Computed values

Task: estimate the GGA-PBEsol result for the (100) face of tetragonal Sr2MgWO6 (No. 87) (5.5-Å-thick slab).
Answer: valence band maximum below the vacuum level 4.94 eV

Task: estimate the r²SCAN result for Si on the As site (Si_{As}) in orthorhombic Mg6As2BiSb (No. 42) (1 out of 10).
Answer: theoretical largest energy gap near the Fermi level 0.570 eV and theoretical energy gap between occupied and unoccupied states 0.000 eV

Q: What does GGA-PBE give for a 2D sheet of monoclinic HfTiSSe3 (No. 6) (1-layer) (remark: doubtful)?
A: The electron work function is 5.42 eV.

Task: estimate the GGA-PBE result for the (110) face of zinc blende HgTe (11.5-Å-thick slab).
Answer: electron affinity χ 3.96 eV
Experiment gives HgTe (F-43m) an electron affinity of 5.5 eV.

Q: What does r²SCAN+rVV10 give for the (010) face of monoclinic GaAlO3 (No. 9) (11.2-Å-thick slab)?
A: The theoretical energy gap is 3.64 eV.
Measurements on GaAlO3 (alloy, R-3c) find a band gap of 6.45 eV (film, XPS energy-loss onset).

Task: estimate the GGA-PBE result for the (11-20) face of rhombohedral Pb3CdS4 (No. 166) (8.3-Å-thick slab).
Answer: surface energy γ 0.20 J/m^2

Q: What does PBE+D3(BJ) give for trigonal Pt2SSe3 (No. 156)?
A: The a-axis length is 3.724 angstrom and the c-axis lattice parameter is 19.08 angstrom.

Q: What does r²SCAN+rVV10 give for the (001) face of orthorhombic CaAg (No. 63) (9.4-Å-thick slab)?
A: The theoretical energy gap is 0.00 eV.

Task: estimate the GGA-PBE result for the (110) face of orthorhombic HfTiSi4 (No. 22) (8.5-Å-thick slab).
Answer: electron work function 4.11 eV

Q: What does vdW-DF-C09 give for a sheet of BiVS2Se2 (Pm) (1 layer) (remark: doubtful: it includes the strain energy of another functional's geometry)?
A: The ΔE_f is -0.45 eV atom⁻¹.

Q: What does PET-OMAD-S (machine-learned potential) give for orthorhombic TaNbAsP (No. 44)?
A: The lowest Γ-point phonon frequency excluding acoustic modes (imaginary reported as negative) is 131.2 cm⁻¹.

Task: estimate the r²SCAN result for In on the Zr site (In_{Zr}) (site 1 of 2) in orthorhombic Zr3GeO8 (No. 65) (1 out of 12).
Answer: substitution energy E_sub 7.23 eV